Simulation summary

Ba₂ZnO₃ (Immm); PBEsol+D3(BJ); calculated band-gap energy 0.88 eV
Sr₈SnPbO₁₂ (R-3), uniaxial strain ε = +1% along [11-20]; hybrid DFT (HSE06); calculated band-gap energy 3.73 eV
CrCo₁₂Sn₃ (P4/mmm); DFT (PBEsol) (remark: doubtful); E_form 0.06 eV per atom
C2H12Ga2N2 (P21/c), at 2 GPa; HSE06+D3; calculated minimum direct energy gap 5.965 eV
Au₆CdSb (Pmm2); PBEsol+D3(BJ); density of states within about 0.2 eV of the Fermi energy 0.257 states/eV per atom
Sc₄Ag₂HgAl (R-3m), in the Sc₄Ag₂ZnAl lattice; hybrid DFT (HSE06) (remark: doubtful: differences from other cells or methods may come from unequal k-meshes, smearings or other settings); shear modulus (VRH average) 38.37 GPa; Young's modulus (Voigt–Reuss–Hill average) 101.6 GPa; C11 169.0 GPa; C12 68.40 GPa; C13 50.83 GPa; C33 189.0 GPa
Fe₆CoPd₂Ni₃ (P4mm); DFT (PBEsol); V/N 11.6 Å³ per atom
UCu₂Si₂ (P4/nmm); PBEsol+SOC; density of states within about 0.2 eV of the Fermi energy 1.458 states/eV per atom; maximum spin magnetic moment on a single atom 1.633 Bohr magnetons; magnitude of the largest atomic orbital magnetic moment 2.329 Bohr magnetons; vs experiment: UCu2Si2 (I4/mmm): ordered moment 2 μB (for U, neutron powder diffraction)
Zr₃Ni₃Al₂Ga (Amm2); MACE-MPA-0 (machine-learned potential); E_form -0.65 eV per atom
Au₂CoSn (Fm-3m); rev-vdW-DF2 (remark: not the ground state); E_form 0.21 eV per atom
Ta₁₅Co (Cmmm); hybrid DFT (HSE06); calculated band-gap energy 0.00 eV
HfZrSnTe6 (P3m1), -0.8% biaxial strain in the (11-20) plane; r²SCAN+rVV10; unit-cell parameter a 4.008 angstrom; c lattice constant 20.18 angstrom; D_calc 6.787 g/cm^3; average nearest-neighbor distance 2.904 angstrom; d_min(Zr–first shell) 2.906 angstrom; maximum first-shell Zr–neighbour separation r_max 2.916 angstrom